Computed values

Within HSE06, the neutral molybdenum vacancy in B6 Mo1 V2 (P6/mmm, hexagonal) (54-site supercell, all Δμ = 0 relative to the elemental phases) (remark: doubtful: it includes the strain energy of another functional's geometry) is found to have a formation energy of 0.45 eV.
Within MACE-MPA-0 (machine-learned potential), Cs4 S1 Se2 Te3 (P1, triclinic) is found to have a transverse speed of sound in a polycrystal of 1.043 km/s and an elastic Debye temperature of 97.01 K.
Within HSE06, CaSn2Br6 (C2/m) is found to have a mean electron effective mass of 0.51 m_e.
The (110) surface of YScAgCu (P4mm) (4.8 Å film) was studied in PBEsol, where its work function equals 3.33 eV.
A phosphorus atom occupying an arsenic lattice site (4-fold site) in As3 Ca2 Rh4 Ti1 (P-4m2, tetragonal) (1 out of 9) was studied in r2SCAN+rVV10, where its substitution energy equals -0.32 eV.
The neutral iridium vacancy (5-fold site) in Ir3 Pt1 Si4 Zr2 (P-4m2, tetragonal) (40-site supercell, all Δμ = 0 relative to the elemental phases) was studied in mBEEF (remark: doubtful: it includes the strain energy of another functional's geometry), where its formation energy equals 3.26 eV.
The neutral tellurium vacancy in ordered PbSe0.5Te0.5 (P4/nmm, tetragonal) (supercell of 32 atoms) was studied in LDA, where its net spin moment of the cell equals 0.000 μB and its largest spin moment on one atom equals 0.000 μB.
A gallium atom occupying a boron lattice site in Al6 As7 B1 (R3m, rhombohedral) (1 out of 4) was studied in DSH, where its theoretical widest gap near the Fermi level equals 1.305 eV and its theoretical gap between filled and empty levels equals 1.305 eV.
Al1 Cu1 Pt2 (P4/mmm, tetragonal) was studied in r2SCAN, where its density of states within about 0.4 eV of the Fermi level equals 0.211 states/eV per atom.
Within r2SCAN, Li5 Tl2 (R-3m, rhombohedral) is found to have a density of states within about 0.4 eV of the Fermi level of 0.331 states/eV per atom.
Within MACE-MPA-0 (machine-learned potential), H substituting for O in geikielite (MgTiO3) (R-3) (1 in 24) is found to have a substitution energy of 4.25 eV.
Ta3Mo (Imma) was studied in r2SCAN, where its density of states within about 0.2 eV of the Fermi level equals 0.980 states/eV per atom.
A (001) slab of Al5 Se8 (~10 Å thick) was studied in r2SCAN, where its theoretical band gap equals 0.00 eV.
Within BLYP, neutral interstitial carbon in As5 Ca8 Se1 (I-4, tetragonal) (28-site supercell, all Δμ = 0 relative to the elemental phases) (remark: doubtful: it includes the strain energy of another functional's geometry) is found to have a formation energy of 2.60 eV.
Hg6 S5 Te1 (C2, monoclinic) was studied in HSE06+D3(BJ), where its theoretical widest gap near the Fermi level equals 1.349 eV and its theoretical gap between filled and empty levels equals 1.349 eV.
Within PET-OMAD-S (machine-learned potential), B2 ScPt is found to have a volume of 17.3 Å³/atom. Experiment gives ScPt (Pm-3m) a volume of 17.48 Å³/atom (diffraction).